DFT results

| Crystal | Symmetry | System | expt. | Functional | Remark | Result |
|---|---|---|---|---|---|---|
| SrCr4Se8 (strontium chromium selenide) | R-3m, No. 166 | ferromagnetic configuration | - | hybrid DFT (HSE06) | - | calculated band-gap energy 0.00 eV |
| HgMg4S5 | I-4 | - | - | revTPSS | doubtful: it includes the strain energy of another functional's geometry | formation energy -1.20 eV atom⁻¹ |
| Ru-Rh-Ni-Ga compound Ru2RhNi2Ga5 | R-3m, No. 166 | uniaxial [0001] strain of +1%, laterally clamped | - | PET-OMat-S (machine-learned potential) | - | strain-induced change in total energy 1.052 meV per atom; uniaxial tensile stress (negative in compression) 2.469 GPa |
| Sc3IrO6 (scandium iridium oxide) | R-3, No. 148 | - | - | DFT (r2SCAN) | doubtful | CBM effective mass 2.52 m0 |
| ZrTiSn2S8 (zirconium titanium tin sulfide) | C2/m, No. 12 | - | - | TM | - | CBM effective mass 0.26 m0 |
| MnGa4 | Im-3m | - | - | DFT (LDA) | not the ground state | volume per atom 16.3 Å^3/atom |
| C3H20N4Te10 | Fmm2 | - | - | DFT (LDA) | - | CBM effective mass 0.96 m0 |
| Na3Cu3Sb2Se2S6 | P1, No. 1 | - | - | MACE-MPA-0 (machine-learned potential) | without LO-TO splitting | top zone-centre optical mode 340 cm-1 |
| Al2ZnSnN4 | Pm | - | - | PET-OMAD-S (machine-learned potential) | - | formation energy -0.72 eV atom⁻¹ |
| C2H6N4O2 | P2_1/c, No. 14 | - | - | r²SCAN+rVV10 | doubtful | CBM effective mass 1.73 m0 |
| AgCo2GaTe4 (silver cobalt gallium telluride) | I-42m, No. 121 | - | - | SevenNet-0 (machine-learned potential) | not the ground state | isotropic shear modulus μ (Hill approximation) 14.98 GPa; polycrystalline Young's modulus (Hill) 40.85 GPa; elastic tensor component C11 66.89 GPa; elastic tensor component C12 44.42 GPa; elastic tensor component C13 42.78 GPa; elastic tensor component C33 58.35 GPa |
| S2As2O9 | P2_1/c, No. 14 | at p = 1 GPa | - | optB88-vdW | doubtful | hole effective mass mh* harmonically averaged over directions 2.610 m0 |
| Sc3ZrPd2 | P4/mmm | - | - | WC | - | calculated band-gap energy 0.00 eV |
| bcc Fe | Im-3m | - | shear modulus = 80 GPa (α, 298 K), Young's modulus = 197 GPa (298 K), C11 = 228 GPa (bcc, single crystal, 298 K) | DFT (PBEsol) | - | D(E) averaged from about 0.2 eV below to about 0.2 eV above EF 0.954 states/eV per atom; average vF 4.169 10⁵ m/s; spin polarisation in the vicinity of the Fermi level 43.90 %; isotropic shear modulus μ (Hill approximation) 104.7 GPa; polycrystalline Young's modulus (Hill) 272.1 GPa; elastic tensor component C11 330.0 GPa |
| Zr3GeO8 | I-42m, No. 121 | - | volume = 10.91 Å³/atom (diffraction) | DFT (r2SCAN) | - | volume per atom 11.0 Å^3/atom |
| BiInO3 (bismuth indium oxide) | Pcca, No. 54 | - | - | DFT (LDA) | doubtful: it includes the strain energy of another functional's geometry | formation energy -1.61 eV atom⁻¹ |
| Ni2TlSe2 (nickel thallium selenide) | I4/mmm, No. 139 | - | - | DFT (PBEsol) | - | formation energy -0.27 eV atom⁻¹ |
| Cs3PO2S2 | Imm2 | - | - | DFT (r2SCAN) | - | CBM effective mass 0.45 m0 |
| CaNbS3 (calcium niobium sulfide) | Pm-3m, No. 221 | at the lattice parameters of SrNbS3 | - | LDA+SOC | - | D(E) averaged from about 0.2 eV below to about 0.2 eV above EF 0.287 states/eV per atom |
| CsCl3 | R-3m | - | - | TPSS | doubtful | hole effective mass mh* harmonically averaged over directions 2.440 m0 |
| Fe3PdPtNi7 | Pmmm | - | - | SevenNet-0 (machine-learned potential) | - | formation energy -0.01 eV atom⁻¹ |
| Pb2UP2O10 | C2/m | - | Pb2UP2O10 (P-1): density = 6.29 g/cm³ (anhydrous parsonite) | DFT (r2SCAN) | - | D_calc 6.019 g/cc; average nearest-neighbor distance 1.703 Å; lattice parameter along the a axis 11.84 Å; unit cell dimension b 5.387 Å; c lattice constant 7.827 Å; conventional unit-cell parameter β 104.9 deg |
| MgTiAg4 | Cmmm | +0.75% uniaxial strain along [100] | - | HSE12 | - | calculated band-gap energy 0.00 eV |
| V-Fe-Co-Au compound VFeCoAu | Pmmm, No. 47 | - | - | PBEsol+DMFT | - | largest persistent d-electron local moment in the paramagnet 0.872 Bohr magnetons; max. d-shell μ_inst 2.014 Bohr magnetons; quasiparticle mass renormalisation 2.002 |